1. tin oxide (SnO) [#31], freestanding sheet, layer count 2: HSE06@PBE computed E_gap 2.83 eV [experiment: SnO (P4/nmm): optical gap 4.2 eV (nanostructure, 1 layer, electron energy-loss onset)]